Calculations on TlCuPdSe5 [P21/m] with DFT-HSE06 yield a computed direct gap Eg^dir of 1.53 eV.
With DFT-HSE06, we obtain for K2NaBi [Fm-3m, cubic] a computed direct gap Eg^dir of 0.27 eV.
With DFT-HSE06, we obtain for rubidium hexafluorohafnate(IV) [Fm-3m, cubic] a computed direct gap Eg^dir of 9.35 eV.
Calculations on Li2CoRhS4 [P-3m1, trigonal] with DFT-HSE06 yield a computed direct gap Eg^dir of 2.13 eV.
With DFT-HSE06, we obtain for K3WOHS4 [Pmn21, orthorhombic] a computed direct gap Eg^dir of 3.27 eV.
With DFT-HSE06, we obtain for Ca3PbTi4O12 [Pm, monoclinic] a computed direct gap Eg^dir of 2.99 eV and a computed Eg (with SOC) of 2.92 eV.
With DFT-HSE06, we obtain for cubic strontium titanium trioxide a computed direct gap Eg^dir of 3.71 eV. Experiment gives it a smallest direct gap of 3.77 eV (cubic perovskite, single crystal, 300 K, spectroscopic ellipsometry).
With DFT-r2SCAN, we obtain for thallium(I) tellurite [P-3m1, trigonal] a computed direct gap Eg^dir of 3.19 eV.